Simulation summary

BiAlB2O6 in #148 by HSE06 hybrid DFT -> calculated least direct gap 5.80 eV, calculated band gap with spin-orbit coupling 4.48 eV, density 5.77 g/cm³, energy above competing phases 24 meV/atom
MgTeO4 in #14 by HSE06 hybrid DFT -> calculated least direct gap 3.30 eV, calculated band gap with spin-orbit coupling 3.31 eV
Ga5AgSe8 in #111 by HSE06 hybrid DFT -> calculated least direct gap 1.69 eV
CaTlCl3 in #63 by HSE06 hybrid DFT -> calculated least direct gap 5.30 eV
Ruddlesden-Popper ZrBa2O4 by HSE06 hybrid DFT -> calculated least direct gap 4.78 eV
MnMgTe2 in #115 by HSE06 hybrid DFT -> calculated least direct gap 3.23 eV
SnIn2Se in #122 by HSE06 hybrid DFT -> calculated least direct gap 0.13 eV
Lu2MgSe4 in Fd-3m by HSE06 hybrid DFT -> calculated least direct gap 2.27 eV, calculated band gap with spin-orbit coupling 2.10 eV
InGeSe3 in #162 by HSE06 hybrid DFT -> calculated least direct gap 1.84 eV, calculated band gap with spin-orbit coupling 1.38 eV
Bi4Te3S3 in Cm by HSE06 hybrid DFT -> calculated least direct gap 0.64 eV, calculated band gap with spin-orbit coupling 0.17 eV [measured: Bi2Te1.5S1.5 (alloy, R-3m): band gap = 0.2 eV (ARPES at 10-80 K)]
AlSbO3 in R3m by HSE06 hybrid DFT -> calculated least direct gap 4.26 eV, calculated band gap with spin-orbit coupling 4.23 eV
Ga2Cd3Te6 in #5 by HSE06 hybrid DFT -> calculated least direct gap 1.54 eV, calculated band gap with spin-orbit coupling 1.25 eV